Simulation summary

HSE06 hybrid DFT gives In3B3As2Sb4 in P3m1, #156 a calculated band gap of 0.0 eV.
GGA-PBEsol gives CsK2H2F in Immm a calculated band gap of 3.1 eV.
EV93 predicts that CdSbS2Br in C2/m, #12 has a calculated band gap of 1.9 eV.
HSE06 hybrid DFT predicts that intermetallic Hf2WAl3 in R-3m, #166 (uniaxially strained by +1.5% along [0001]) has a calculated band gap of 0.0 eV.
OFR2 gives intermetallic SrAgIn2Sn in I4mm, #107 a calculated band gap of 0.0 eV.
HSE06 hybrid DFT gives Ta6CN2 in P312, #149 a calculated band gap of 0.0 eV.
GGA-PBEsol gives Ba2GdTaO6 (barium gadolinium tantalate) in Fm-3m, #225 a calculated band gap of 3.1 eV.
GW (G0W0 from r2SCAN) gives Zn3MgS2Se2 in R3m, #160 a calculated band gap of 2.9 eV.
GGA-PBEsol gives HgCdMg2S2Se2 in Pmm2, #25 (+3% (010) biaxial strain, out-of-plane dimension fixed) a calculated band gap of 1.0 eV.
OFR2 gives RuSi2 (ruthenium silicide) in I4/mcm, #140 (same cell size and shape as CoSi2) a calculated band gap of 0.0 eV.
B1WC gives rock-salt aluminum nitride ((110) in-plane biaxial strain of -2%) a calculated band gap of 5.7 eV. Experimentally, unstrained AlN (wurtzite, P63mc) has a band gap of 6.23 eV (direct).
LDA (VWN) gives intermetallic AgIn in Pmma, #51 a calculated band gap of 0.0 eV.
HSE06 hybrid DFT gives intermetallic Y2PtIn in P4/mmm, #123 a calculated band gap of 0.0 eV.
r2SCAN+D4 predicts that cubic diamond (carbon) (uniaxially strained by +2.4% along [111]) has a calculated band gap of 4.3 eV. As measured, C (diamond, Fd-3m) has a band gap of 5.47 eV (undoped).
rVV10 predicts that W2Nb2CN3 in Pmm2, #25 has a calculated band gap of 0.0 eV.
HISS gives CuSn4 in Ccce (+2% uniaxial strain along [010]) a calculated band gap of 0.0 eV.
GAM gives ordered W0.5Mo0.5Ge2 in C2/m, #12 a calculated band gap of 0.0 eV.
HSE06 hybrid DFT gives SnSi2Ge3 in P3m1 (remark: doubtful) a calculated band gap of 0.3 eV.
GW (G0W0 from r2SCAN) predicts that chalcopyrite magnesium silicon nitride in I-42d, #122 has a calculated band gap of 5.2 eV. Measurements on MgSiN2 (wurtzite-type superstructure, orthorhombic, Pna21) find a band gap of 5.6 eV (powder, X-ray absorption and emission spectroscopy).
GGA-PBEsol gives V3Mo3N4 (vanadium molybdenum nitride) in P4mm, #99 a calculated band gap of 0.0 eV.
HSEsol gives In2AlN3 in P63mc a calculated band gap of 1.5 eV.
HSE03 gives ScCu4In in F-43m (+2.4% uniaxial strain along [001]) a calculated band gap of 0.0 eV.
GGA-PBEsol gives L12 Mn3Ge in Pm-3m, #221 ((001) in-plane biaxial strain of -1%) a calculated band gap of 0.0 eV. Experimentally, unstrained Mn3Ge (phase not stated) has a band gap of 0 eV (a metal, no gap).
r2SCAN meta-GGA gives Au3NbTe4 in P-43m (-3% biaxial strain in the (110) plane, other dimensions held) a calculated band gap of 1.1 eV.